DFT results

Fe2NiPt(110) surface [Pmmm], 6.4 Å thick layer by WC (remark: doubtful: it includes the strain energy of another functional's geometry) -> surface energy per unit area 2.4 J m⁻²
rutile O2Ti, O-site Cl, 1/16 substitution by DFT (PBEsol) -> energy of substitution 3.0 eV
Cl4Li3Na [Pm-3m] by DFT (PBEsol) (remark: doubtful) -> static dielectric constant κ 18
Ge2PtZr [Pmn21] by DFT (PBE) -> mass density 9.880 g cm⁻³, ⟨dNN⟩ 2.613 Å, a 4.110 Å, lattice parameter b 6.286 Å, c lattice constant 5.615 Å, average bond length from Ge to its 10 closest atoms 2.910 Å
O3PdSe [P21/m], nanosheet, 1 layer thick by optB88-vdW -> calculated band gap Eg 1.0 eV [lab value: O3PdSe (P21/m): optical gap 2.71 eV (nanostructure, 2 layers, UV-vis absorption)]
TaRuCo2 [P4/mmm], neutral Co vacancy, 32-atom cell by DFT (r2SCAN) -> mean outward displacement of first-shell atoms from the defect site -0.009 Å, maximum host-atom displacement 0.084 Å
M-YTaO4 [C2/c] by MACE-MPA-0+D3(BJ) (machine-learned potential) -> ΔHf -3.5 eV per atom [lab value: formation enthalpy -2067 kJ/mol (powder, 298 K, oxide melt solution calorimetry)]
BrCl3N4Zr4, nanosheet by HSE06@PBE (remark: doubtful) -> electron affinity (EA) 4.1 eV